Calculated properties

## CTGS (TaGa$_3$Ca$_3$Si$_2$O$_{14}$)
AM05 results
K$_0$: 103 GPa

## B20 MnSi (P2$_1$3)
optB88-vdW results
heat of formation: -0.4 eV atom⁻¹
observed: formation enthalpy = -14.48 kcal/mol (298 K)

## ytterbium titanium oxide (Yb$_2$Ti$_2$O$_7$) (Fd$\bar{3}$m)
B3LYP results
calculated E$_g$^dir: 3.62 eV

## rhodium antimonide (RhSb$_3$) (Im$\bar{3}$)
LAK results
effective isotropic shear modulus μ: 51.8 GPa
polycrystalline elastic modulus E: 128 GPa
orientation-averaged Poisson's ratio: 0.233
elastic stiffness constant C$_{11}$: 159 GPa
elastic stiffness constant C$_{12}$: 40.3 GPa
elastic stiffness constant C$_{13}$: 40.3 GPa

## Heusler Ru2MnGa (Fm-3m)
revPBE+D3 results
spin moment of manganese: 2.50 μ_B

## rocksalt TaN
rev-vdW-DF2 results
heat of formation: -1.0 eV atom⁻¹
observed: TaN (phase not stated): formation enthalpy = -58.2 kcal/mol (298 K)

## Tl (P63/mmc)
LDA results
effective isotropic shear modulus μ: 6.85 GPa
polycrystalline elastic modulus E: 19.5 GPa
orientation-averaged Poisson's ratio: 0.425
elastic stiffness constant C$_{11}$: 49.1 GPa
elastic stiffness constant C$_{12}$: 42.0 GPa
elastic stiffness constant C$_{13}$: 36.3 GPa
observed: shear modulus = 2.71 GPa, Young's modulus = 7.9 GPa (hcp, 298 K), Poisson's ratio = 0.454 (hcp), C11 = 40.8 GPa (hexagonal, single crystal, 298 K, adiabatic), C12 = 35.4 GPa (single crystal, 300 K, ultrasonic pulse-echo), C13 = 29 GPa (single crystal, 300 K, ultrasonic pulse-echo)

## rocksalt VN
r²SCAN0 results
elastic stiffness constant C$_{33}$: 648 GPa
elastic stiffness constant C$_{44}$: 174 GPa
elastic stiffness constant C$_{66}$: 174 GPa
observed: VN (Fm-3m): C44 = 133 GPa (film, line-focus acoustic microscopy)

## wurtzite GaN (P63mc)
HSE06 results
remark: the highest polar mode's
TO phonon frequency at Γ: 558 1/cm
observed: zone-centre TO phonon = 561 cm⁻¹ (wurtzite, 298 K, E1, Raman)

## indium telluride (In$_4$Te$_3$) (Pnnm)
BEEF-vdW results
cell volume per atom: 35 Å^3/atom
observed: volume = 31.62 Å³/atom (diffraction)

## triclinic WCuO$_4$
vdW-DF2 results
K$_0$: 86 GPa
observed: bulk modulus = 139 GPa (triclinic cuproscheelite, high-pressure powder x-ray diffraction)

## iron germanide (Fe$_2$Ge$_3$) (P$\bar{4}$c2)
r²SCANh results
magnetic moment: 0.0 Bohr magnetons per atom

## chalcostibite CuSbS$_2$
PBEsol results
ε(0): 30
observed: static permittivity = 100 (295 K, at 10 GHz, along chain axis)

## spinel CoCr2O4 (Fd-3m)
revPBE results
calculated band-gap energy: 0.8 eV
observed: band gap = 2.5 eV (single crystal, 10 K, optical conductivity onset from reflectivity)

## rocksalt HfN
vdW-DF3-opt2 results
heat of formation: -1.9 eV atom⁻¹
observed: formation enthalpy = -1.913 eV/atom (cubic)

## zircon-type ScPO$_4$ (I4$_1$/amd)
r²SCAN+D3 results
calculated band-gap energy: 5.2 eV
observed: optical gap = 7.5 eV (powder, exciton peak in VUV luminescence excitation spectrum)

## Pd(IO<sub>3</sub>)<sub>2</sub> (palladium(II) iodate) (Pbca)
r²SCAN, corrected for spin-orbit coupling results
heat of formation: -0.3 eV atom⁻¹

## AsI$_3$ (R$\bar{3}$)
r²SCAN-L results
lattice parameter along the a axis: 7.337 Å
unit-cell parameter c: 21.616 Å
observed: a = 7.19, c = 21.36 Å (trigonal, D0_5 type)

## ZnNa$_2$Ge$_2$S$_6$ (Cc), at the r2SCAN geometry
LC-ωPBE results
calculated E$_g$^dir: 8.58 eV
observed: band gap = 3.25 eV

## tetragonal Na3PS4 (P-421c)
PBE0 results
remark: the highest polar mode's
TO phonon frequency at Γ: 578 1/cm

## Tl$_2$TeBr$_6$ (P4/mnc)
r²SCAN0 results
cell volume per atom: 34 Å^3/atom
observed: volume = 33.10 Å³/atom (diffraction)

## B$_2$S$_3$-I
vdW-DF2 results
heat of formation: -0.5 eV atom⁻¹
observed: formation enthalpy = -252.3 kJ/mol, or -0.523 eV/atom (monoclinic, 298 K)

## NiWO4 (P2/c)
HSEsol results
maximum Gamma-point phonon wavenumber with the LO-TO correction: 932 1/cm

## niobium bromide (NbBr$_5$) (P$\bar{1}$)
PBE results
lattice parameter along the a axis: 7.325 Å
b-axis lattice constant: 7.863 Å
unit-cell parameter c: 10.278 Å
lattice angle α: 109.75 °
angle β between lattice vectors a and c: 90.41 °
interaxial angle gamma: 116.48 °

## potassium lead chloride (KPb$_2$Cl$_5$) (P2$_1$/c), based on the r²SCAN-rVV10 crystal structure
an optimally tuned hybrid with spin-orbit coupling results
remark: it relaxed far from the starting structure
calculated E$_g$^dir: 5.18 eV
observed: band gap = 4.79 eV (monoclinic)

## barium yttrium indium telluride (Ba$_2$YInTe$_5$) (Cmc2$_1$)
HSE06+D3 results
heat of formation: -1.6 eV atom⁻¹

## strontium tantalum oxide (SrTa$_2$O$_6$) (Pnma)
B3LYP results
calculated E$_g$^dir: 5.08 eV
observed: band gap = 4.4 eV (orthorhombic)

## α-NbO$_2$
HSE06 results
calculated band-gap energy: 1.5 eV
observed: band gap = 0.88 eV

## lanthanum zirconium oxide (La$_2$Zr$_2$O$_7$) (Fd$\bar{3}$m)
LAK results
K$_0$: 165 GPa
observed: bulk modulus = 168 GPa (powder, synchrotron XRD in a diamond anvil cell)

## L12 Pd$_3$Fe (Pm$\bar{3}$m)
PBEsol results
heat of formation: -0.1 eV atom⁻¹
observed: formation enthalpy = -63.99 kJ/mol (high-temperature direct synthesis calorimetry)

## SiS2-type BeCl$_2$
LDA results
cell volume per atom: 20 Å^3/atom
observed: volume = 22.58 Å³/atom (diffraction)

## cerium silicide (CeSi) (Pnma)
rev-vdW-DF2 results
spin moment of cerium: 0.65 μ_B